First-principles data

* Hg4ZnSe5 (R3m): r²SCAN+rVV10 cell volume per atom 27.6 A^3/atom
* Ca2HoMoO6 (P21/c): r2SCAN cell volume per atom 12.8 A^3/atom
* bismuth selenide Bi₁₀Se₃ (R3̄m, rhombohedral): rev-vdW-DF2 cell volume per atom 33.0 A^3/atom
* SrAu9Zn3 (C2/m): r2SCAN cell volume per atom 18.2 A^3/atom
* MgSnO3 (R3c): r2SCAN cell volume per atom 11.1 A^3/atom
* yttrium platinum germanide Y₂Pt₃Ge₅ (Cmc2₁, orthorhombic): r2SCAN cell volume per atom 18.3 A^3/atom
* MgGa2Te4 (I-4): HSE06 cell volume per atom 32.7 A^3/atom
* Mg2ZrN2 (P-3m1): rev-vdW-DF2 cell volume per atom 13.7 A^3/atom
* scandium niobium gallium carbide ScNbGaC (P6₃mc, hexagonal): r2SCAN cell volume per atom 15.4 A^3/atom
* intermetallic Pt₂AgGa (P4/mmm, tetragonal): r2SCAN cell volume per atom 15.4 A^3/atom
* CuIn₂PS₂ (I4̄m2, tetragonal): HSE06 cell volume per atom 22.9 A^3/atom
* hexagonal WC (P-6m2): r2SCAN cell volume per atom 10.4 A^3/atom; vs expt.: volume 10.38 Å³/atom (diffraction)
* Ag₂MgGeS₄ (Pc, monoclinic): HSE06 cell volume per atom 22.6 A^3/atom
* Al(SO₄)F (P1̄, triclinic): r²SCAN+rVV10 cell volume per atom 10.7 A^3/atom
* lithium magnesium germanate (Pmn2₁, orthorhombic): HSE06 cell volume per atom 10.8 A^3/atom
* magnesium mercury telluride MgHg₂Te₃ (Cc, monoclinic): r2SCAN cell volume per atom 34.8 A^3/atom
* Zr2NiGa3 (R-3m): r2SCAN cell volume per atom 16.1 A^3/atom
* strontium zirconium oxide Sr₃Zr₂O₇ (I4/mmm, tetragonal): r2SCAN cell volume per atom 14.9 A^3/atom
* zirconium trisulfide (P2₁/m, monoclinic): r²SCAN+D4 cell volume per atom 21.1 A^3/atom
* erbium nickel telluride Er₇Ni₂Te₂ (Imm2, orthorhombic): r²SCAN+rVV10 cell volume per atom 24.9 A^3/atom; vs expt.: volume 25.26 Å³/atom (110 K, diffraction)
* ordered Mg₀.₅Hg₀.₅Se (I4̄2d, tetragonal): r²SCAN+rVV10 cell volume per atom 27.4 A^3/atom
* palladium indium arsenide Pd₅InAs (P4/mmm, tetragonal): r2SCAN cell volume per atom 16.3 A^3/atom
* Ag3HgBr3 (C2/m): r²SCAN+rVV10 cell volume per atom 26.9 A^3/atom
* intermetallic LaRhGa₄ (Pmma, orthorhombic): r2SCAN cell volume per atom 18.9 A^3/atom
* CaYO(BO₃) (Pnma, orthorhombic): r2SCAN cell volume per atom 12.8 A^3/atom
* sodium nickel oxide Na₃NiO₃ (P1̄, triclinic): r²SCAN+U cell volume per atom 13.5 A^3/atom
* BaCo2N2 (I4/mcm): r²SCAN+rVV10 cell volume per atom 16.2 A^3/atom
* thallium manganese chloride Tl₂MnCl₄ (I4/mmm, tetragonal): r²SCAN+rVV10 cell volume per atom 27.4 A^3/atom
* rock-salt lead polonide: r2SCAN cell volume per atom 37.0 A^3/atom; vs expt.: volume 35.77 Å³/atom (diffraction)
* HfZr2 (P6/mmm): r2SCAN cell volume per atom 22.6 A^3/atom
* strontium ruthenium boride SrRuB (P4/nmm, tetragonal): vdW-DF3-opt2 cell volume per atom 23.3 A^3/atom
* CuInSnSe4 (I-4): r2SCAN cell volume per atom 27.1 A^3/atom